formula & space group & case & theory & a-axis lattice constant [Å] & lattice constant c [Å] & volumetric mass density [g/cm³] & mean nearest-neighbor separation [Å] & shortest Ba–neighbor distance in the first coordination shell [Å] & maximum first-shell Ba–neighbour separation r$_{max}$ [Å] & measured \\
\hline
barium strontium tantalum oxide (Ba$_{3}$SrTa$_{2}$O$_{9}$) & P$\bar{3}$m1, No. 164 & -2% biaxial strain in the (0001) plane & r²SCAN & 5.842 & 7.766 & 7.273 & 2.170 & 2.879 & 2.923 & unstrained Ba3SrTa2O9 (P-3m1): a = 5.95, c = 7.47 Å (powder) \\